Cd₃Sn₂S₃Se₂ (R3m), under 2 GPa by revPBE0 → volume per atom 23 Å3/atom
SrAgAuAl₃ (P6₃/mmc) by HSE12 → volume per atom 20 Å3/atom
L12 Pt₃Cd, biaxially strained by +0.8% in the (001) plane by GAM → volume per atom 17 Å3/atom
Cs2RuClBr5 (I4mm) by HSE12s → volume per atom 36 Å3/atom
RbLiZnO₂ (I4̄m2) by r2SCAN+D3(BJ)-ATM → volume per atom 14 Å3/atom
Sc₇GaN₈ (I4/mmm) by hybrid DFT (HSE06) → volume per atom 11 Å3/atom
In₃GaSe₂S₂ (R3m), under 4.5 GPa by r2SCAN+rVV10 → volume per atom 24 Å3/atom
Zr3B4 (Immm) by MACE-MPA-0 (machine-learned potential) → volume per atom 12 Å3/atom
HfTa3Nb2Au2 (I4mm) by DFT (r2SCAN) → volume per atom 18 Å3/atom
SrMg₂Zn₂ (C2/m) by hybrid DFT (HSE06) → volume per atom 26 Å3/atom
HfGe (Fm3̄m) by DFT (PBEsol) → volume per atom 19 Å3/atom
AlTe (R3m), under 8 GPa by rev-vdW-DF2 → volume per atom 26 Å3/atom
ScIn₃ (I4/mmm) by DFT (r2SCAN) → volume per atom 23 Å3/atom; vs lab value: ScIn3 (Pm-3m): volume = 22.18 Å³/atom (diffraction)
β-cristobalite SiO₂ (I4̄2d) by TPSS → volume per atom 16 Å3/atom; vs lab value: SiO2 (P3121): volume = 12.58 Å³/atom (diffraction)
TaZrCGe (P6̄m2) by MACE-MPA-0 (machine-learned potential) → volume per atom 15 Å3/atom
C (Fd-3m), -1.2% biaxial strain in the (110) plane by CAM-B3LYP → volume per atom 5 Å3/atom; vs lab value: unstrained C (Fd-3m): volume = 5.67 Å³/atom (323 K, diffraction)